When undoped ZnSiAs2 (chalcopyrite, I-42d) is measured, the band gap is 1.7 eV (300 K, direct). Sb substituting for As (Sb_As) in chalcopyrite ZnSiAs2 (1 in 16) was studied in r2SCAN meta-GGA, where its theoretical width of the largest electronic gap close to EF equals 1.335 eV and its theoretical energy gap between occupied and unoccupied states equals 1.335 eV.
In the lab, undoped In2Ge2O7 (C2/m) shows a band gap of 4.43 eV. Within HSE06 hybrid DFT, Y substituting for In in In2Ge2O7 in Fd-3m (1 in 8) is found to have a theoretical width of the largest electronic gap close to EF of 3.272 eV and a theoretical energy gap between occupied and unoccupied states of 3.272 eV.
Ge substituting for Sn (Ge_Sn) in SnZnCu2S4 in P-42c, tetragonal (1 in 4) was studied in DD-RSH-CAM, where its theoretical width of the largest electronic gap close to EF equals 1.761 eV and its theoretical energy gap between occupied and unoccupied states equals 1.761 eV.
Neutral interstitial Li (Li_i) in HgNO3I in Pnma, orthorhombic (48-atom cell) was studied in EV93 (remark: doubtful: a missing or small moment may come from starting with too little spin, or none), where its theoretical width of the largest electronic gap close to EF equals 1.963 eV and its theoretical energy gap between occupied and unoccupied states equals 0.000 eV.
Measurements on undoped Mg2SiO4 (forsterite, Pnma) find a band gap of 8.8 eV. Within HSE06 hybrid DFT, Cu substituting for Si (Cu_Si) in ringwoodite (Mg2SiO4) (1 in 8) is found to have a theoretical width of the largest electronic gap close to EF of 4.892 eV, a theoretical energy gap between occupied and unoccupied states of 1.758 eV, a total magnetization of the cell of 3 Bohr magnetons and a maximum local spin moment of 1.156 Bohr magnetons.
In experiments on undoped TaLiO3 (R3c), the band gap is 4.8 eV (powder, UV-vis diffuse reflectance). Within HSE06 hybrid DFT, Bi substituting for Li (Bi_Li) in ferroelectric TaLiO3 in R3c, rhombohedral (25% Bi) is found to have a theoretical width of the largest electronic gap close to EF of 3.684 eV and a theoretical energy gap between occupied and unoccupied states of 0.000 eV.
BiMg2PO6 in Cmcm, orthorhombic was studied in GW (G0W0@r²SCAN), where its theoretical width of the largest electronic gap close to EF equals 5.573 eV and its theoretical energy gap between occupied and unoccupied states equals 5.573 eV.
Within HSE06 hybrid DFT, Hg substituting for In (Hg_In) in GaInSc2N4 in R3m, rhombohedral (1 in 4) is found to have a theoretical width of the largest electronic gap close to EF of 1.364 eV, a theoretical energy gap between occupied and unoccupied states of 0.000 eV, a total magnetization of the cell of 1 Bohr magnetons and a maximum local spin moment of 0.157 Bohr magnetons.